Crystal & Symmetry & System & Method & Remark & Result & experiment \\
\hline
Bi2InGaO6 & P-6m2 & at 3 GPa & PBEsol & - & volume per atom 14.1 Å^3/atom & - \\
monoclinic Zn$_{4}$SiS$_{6}$ & No. 9 & using the Cd$_{4}$SiS$_{6}$ cell parameters & HSE06@PBE & - & calculated lowest direct band-gap energy E$_{dir}$ 2.607 eV & - \\
tetragonal WMoO$_{6}$ & No. 103 & (100) in-plane biaxial strain of -1% & CHGNet 0.3.0 (machine-learned potential) & without LO-TO splitting & top zone-centre optical mode 1046 cm-1 & - \\
Chevrel-phase LiMo6Se8 & R-3 & +3% uniaxial strain along [1-100], other dimensions held & GFN1-xTB (tight binding) & - & calculated VBM–CBM gap 0.00 eV & unstrained LiMo6Se8 (R-3): band gap = 0 eV (a metal, no gap) \\
trigonal Hf$_{4}$Al$_{2}$CN & No. 164 & - & PET-OMat-S (machine-learned potential) & - & lowest zone-centre optic mode frequency (negative when imaginary) 51.07 cm-1 & - \\
cubic Cd$_{2}$Ge & No. 225 & - & r2SCAN & - & density of states within about 0.2 eV of the Fermi energy 0.208 states/eV per atom; mean magnitude of the group velocity on the Fermi surface 9.616 10⁵ m/s; VRH shear modulus G 14.45 GPa; VRH Young's modulus 39.89 GPa; elastic stiffness c11 71.56 GPa; elastic stiffness c12 47.84 GPa & - \\
TlGaSe$_{2}$ & - & ultrathin sheet & PBE & doubtful & IP 5.15 eV & - \\
cubic perovskite BaMoO$_{3}$ & - & (110) in-plane biaxial strain of +2% & PBEsol & - & calculated density 7.079 g/cm3; mean nearest-neighbour distance 2.172 angstrom; minimum first-shell distance around Mo 2.009 angstrom; longest Mo bond length in the first coordination shell 2.046 angstrom; strain along the (110) plane normal -1.737 % & unstrained BaMoO3 (perovskite type, Pm-3m): density = 7.079 g/cm³ (X-ray cell volume) \\
orthorhombic AgPdSi$_{2}$ & No. 63 & - & PBE & - & formation energy -0.06 eV/atom & - \\
orthorhombic BiTaO$_{4}$ & No. 65 & - & SevenNet-l3i5 (machine-learned potential) & - & volume per atom 14.5 Å^3/atom & BiTaO4 (Pnna): volume = 13.72 Å³/atom (diffraction) \\
cubic BaTiO$_{3}$ & No. 221 & using the SrTiO$_{3}$ cell parameters & GW (G0W0@LDA) & - & calculated VBM–CBM gap 3.23 eV & unstrained BaTiO3 (Pm-3m): band gap = 3.41 eV (thermal gap from high-temperature equilibrium conductivity (above 600 C), conductivity minimum vs PO2) \\
orthorhombic Zr$_{2}$Ni$_{2}$ZnGe & No. 38 & uniaxial [010] strain of +1% & PBEsol & - & net magnetization 0.00 μB/atom & - \\
trigonal Sn$_{3}$S$_{2}$Se & No. 164 & - & WC & - & calculated VBM–CBM gap 0.00 eV & - \\
monoclinic AuGaS$_{2}$ & No. 12 & - & MACE-MPA-0 (machine-learned potential) & - & volume per atom 19.1 Å^3/atom & - \\
B2PAs & Pm & - & GFN1-xTB (tight binding) & - & volume per atom 12.5 Å^3/atom & - \\
monoclinic CSi$_{2}$N$_{4}$ & No. 11 & uniaxial [010] strain of +1% & GFN1-xTB (tight binding) & - & energy difference ΔE with respect to the unstrained lattice 1.069 meV/atom; axial stress under uniaxial loading (tensile positive) 3.647 GPa & - \\